{"compound": "CaTl2P2", "space_group": "P63/mmc", "method": "hybrid DFT (HSE06)", "mean atomic volume [Å^3/atom]": 26.0}
{"compound": "YGaN2", "space_group": "Pna21", "method": "hybrid DFT (HSE06)", "mean atomic volume [Å^3/atom]": 14.3}
{"compound": "Li2HfN2", "space_group": "P-3m1", "method": "DFT (r2SCAN)", "mean atomic volume [Å^3/atom]": 9.9}
{"compound": "Co2SiO4", "space_group": "Pnma", "method": "DFT (r2SCAN)", "mean atomic volume [Å^3/atom]": 10.4, "lab value": "volume = 10.62 Å³/atom (diffraction)"}
{"compound": "Li5ScO4", "space_group": "Pbca", "method": "DFT (r2SCAN)", "mean atomic volume [Å^3/atom]": 10.0}
{"compound": "orthorhombic Lu2W3O12", "method": "hybrid DFT (HSE06)", "mean atomic volume [Å^3/atom]": 20.5}
{"compound": "ordered CdTe0.25S0.75", "space_group": "I-42m", "method": "r2SCAN+rVV10", "mean atomic volume [Å^3/atom]": 27.2}
{"compound": "Hf3SiO8", "space_group": "I-42m", "method": "DFT (r2SCAN)", "mean atomic volume [Å^3/atom]": 10.5}
{"compound": "Ag2CdSiTe3S", "space_group": "Cm", "method": "DFT (r2SCAN)", "mean atomic volume [Å^3/atom]": 28.9}
{"compound": "Ag2SbTe3", "space_group": "Immm", "method": "r2SCAN+rVV10", "mean atomic volume [Å^3/atom]": 26.4}
{"compound": "Rh7WSe36Cl24", "space_group": "P1", "method": "r2SCAN+rVV10", "mean atomic volume [Å^3/atom]": 26.1}
{"compound": "Al2Se3", "space_group": "Cc", "method": "DFT (r2SCAN)", "mean atomic volume [Å^3/atom]": 25.4, "lab value": "volume = 24.63 Å³/atom (diffraction)"}
{"compound": "Li3LaSb2", "space_group": "P-3m1", "method": "DFT (r2SCAN)", "mean atomic volume [Å^3/atom]": 23.3}
{"compound": "K2BaO2", "space_group": "P-3m1", "method": "DFT (r2SCAN)", "mean atomic volume [Å^3/atom]": 21.2}
{"compound": "TaCoB2", "space_group": "Pnma", "method": "DFT (r2SCAN)", "mean atomic volume [Å^3/atom]": 9.4}
{"compound": "Be16PbGe8Si7P32", "space_group": "I-4", "method": "r2SCANh", "mean atomic volume [Å^3/atom]": 17.2}
{"compound": "Nb2AlB6", "space_group": "P6/mmm", "method": "r2SCAN+rVV10", "mean atomic volume [Å^3/atom]": 9.0}
{"compound": "Fe7Sc(PO4)8", "space_group": "P1", "method": "r2SCAN+U", "mean atomic volume [Å^3/atom]": 16.2}
{"compound": "Y5Ge3", "space_group": "P63/mcm", "method": "DFT (r2SCAN)", "mean atomic volume [Å^3/atom]": 25.2}
{"compound": "Re2Al", "space_group": "I4/mmm", "method": "r2SCAN+rVV10", "mean atomic volume [Å^3/atom]": 14.1}
{"compound": "CuCd4Zn3Sn8Sb16", "space_group": "I-4", "method": "r2SCAN+rVV10", "mean atomic volume [Å^3/atom]": 32.4}
{"compound": "Ca2AlO3Cl", "space_group": "P4/nmm", "method": "PBE0", "mean atomic volume [Å^3/atom]": 14.3}
{"compound": "Al5Sb3Te3", "space_group": "Cm", "method": "r2SCAN+rVV10", "mean atomic volume [Å^3/atom]": 30.2}
{"compound": "cubic perovskite CsCdBr3", "method": "r2SCAN+rVV10", "mean atomic volume [Å^3/atom]": 33.2, "lab value": "volume = 30.28 Å³/atom (diffraction)"}